When a (10-10) slab of Ga3In2NiY3 [P-62m] (18.4 Å thin film) is calculated with r²SCAN, the computed VBM–CBM gap is 0.00 eV.
We ran HSE06 on Ru substituting for Ta in K3HfTa2O9 [P-3m1] (1 in 6) and found that its substitutional energy is 5.79 eV.
When a (11-20) slab of MgSrZn [P-6m2] (7.2 Å thin film) is calculated with MACE-MPA-0 (machine-learned potential), the γ_surf is 0.57 J/m2.
When a neutral Nb vacancy (V_Nb) (site 1 of 2) in Nb2PtS8Ti [P3m1] (36-atom host supercell, chemical potentials taken from the elemental phases) is calculated with LDA (remark: doubtful: it includes the strain energy of another functional's geometry), the E_f is 5.41 eV.
When a neutral Ni vacancy (V_Ni) in NiSn2 [Fm-3m] (24-site supercell, μ_Ni at the Ni-rich limit) is calculated with LDA (remark: doubtful: it includes the strain energy of another functional's geometry), the E_f is 0.86 eV.
When the neutral O interstitial (O_i) in ordered In0.375Ga0.625Se0.5S0.5 [P1] (32-atom host supercell, chemical potentials taken from the elemental phases) is calculated with rMS-RPBEl (remark: doubtful: it includes the strain energy of another functional's geometry), the E_f is -1.04 eV.
When a Co dopant on a Pd site (Co_Pd) in CuFePdPt [I-4m2] (site fraction 1/8) is calculated with r²SCAN+rVV10, the density of states within about 0.4 eV of the Fermi energy is 0.413 states/eV per atom, the degree of spin polarisation around E_F is -40.97 %, the total magnetization of the cell is 33.11 μB and the highest spin magnetic moment among all atomic sites is 3.450 μB.
When the (100) surface of Au3Ag2Sn2 [C2/m] (9.9 Å film) is calculated with r²SCAN, the computed VBM–CBM gap is 0.00 eV.
When a Ta dopant on a W site (Ta_W) in Cr2VW [P4/mmm] (site fraction 1/8) is calculated with OFR2, the density of states within about 0.4 eV of the Fermi energy is 0.670 states/eV per atom.
We ran r²SCAN+SOC on Cu2RuSc8 [C2/m] and found that its cell volume per atom is 20.2 Å^3/atom.
We ran r²SCAN on a neutral Al-on-Pt antisite defect (Al_Pt) (next to 8 Pt and 4 Ta) in AlPt6Ta [P4/mmm] (32-atom supercell) and found that its average displacement of first-nearest-neighbor atoms away from the defect site is -0.021 Å and its greatest distance moved by any host atom is 0.081 Å.
We ran BEEF-vdW on a (001) slab of scheelite GdO4V (8.5 Å thin film) and found that its electron affinity (EA) is 4.75 eV.
When AlO6Sr2Zr [Fm-3m] is calculated with WC, the density of states within about 0.4 eV of the Fermi energy is 0.475 states/eV per atom.
When NiSbTm [F-43m] is calculated with r²SCAN, the magnetic moment per atom is 0.62 μ_B/atom.
When a neutral Al vacancy (V_Al) (site 2 of 6) in Al3AsPSb [P1] (48-atom host supercell, chemical potentials taken from the elemental phases) is calculated with LDA (remark: doubtful: it includes the strain energy of another functional's geometry), the E_f is 3.05 eV.
When BaMg2O8P2 [P-3] is calculated with SevenNet-0 (machine-learned potential), the bulk elastic modulus is 65 GPa.
We ran GGA-PBEsol on a (100) slab of AgAl3 [Pmmn] (8.7 Å thin film) and found that its density of states within about 0.2 eV of the Fermi energy is 0.380 states/eV per atom.
We ran r²SCAN+SOC on Ni6SbSi [P4/mmm] and found that its density of states within about 0.4 eV of the Fermi energy is 0.631 states/eV per atom.
We ran r²SCAN on a (110) slab of Ag2Cu3 [P4/nmm] (8.1 Å thin film) and found that its work function Φ is 4.51 eV.
We ran GW (G₀W₀@r²SCAN) on half-Heusler LiMgN and found that its computed VBM–CBM gap is 3.64 eV. In the lab, LiMgN (alloy, Fm-3m) shows a band gap of 3.2 eV (photoacoustic spectroscopy).
When C6MoSi4Zr [Pmm2] is calculated with r²SCAN+rVV10, the density of states within about 0.4 eV of the Fermi energy is 0.180 states/eV per atom.
We ran mTASK on a sheet of InClBr2 [P1] (2 layers) and found that its electron affinity (EA) is 3.42 eV.
When a Zn dopant on a Cu site (Zn_Cu) in Cu2GeHgS2Te2 [Fmm2] (site fraction 1/8) is calculated with HSE06, the substitutional energy is 0.04 eV.
We ran GGA-PBEsol on a (100) slab of Bi4TeY5 [I4/m] (9.8 Å thin film) and found that its γ_surf is 0.77 J/m2.
When ordered Ba0.5Sr0.5MgSi [P4mm] is calculated with MS2, the density of states within about 0.4 eV of the Fermi energy is 0.109 states/eV per atom.
We ran HSE06 on ordered AlP0.5As0.5 [Pmn21] and found that its computed VBM–CBM gap is 2.35 eV.
We ran rev-vdW-DF2 on a neutral C vacancy (V_C) (next to 4 Mo and 2 W) in ordered W0.25Mo0.75C [Pmn21] (32-atom supercell) and found that its density of states within about 0.4 eV of the Fermi energy is 0.291 states/eV per atom.
We ran SevenNet-0 (machine-learned potential) on OZr3 [P6322] and found that its formation enthalpy is -1.38 eV atom⁻¹.
When BrHOSr [C2/m] is calculated with HISS, the computed smallest direct gap is 6.308 eV.
We ran DD-PBE0 on a H dopant on an O site (H_O) (site 1 of 3) in O2Si [Ama2] (site fraction 1/32) and found that its computed gap between the highest occupied and lowest unoccupied levels is 4.945 eV, its total magnetization of the cell is 1 μB and its highest spin magnetic moment among all atomic sites is 0.101 μB.
When PtCo3Al4 [Im-3m] is calculated with PET-OMat-S (machine-learned potential), the formation enthalpy is -0.65 eV atom⁻¹.
We ran HSE06 on Br substituting for Cl in BaH2O7Cl2 [C2/c] (1 in 4) and found that its computed largest gap near E_F is 6.500 eV and its computed gap between the highest occupied and lowest unoccupied levels is 6.500 eV.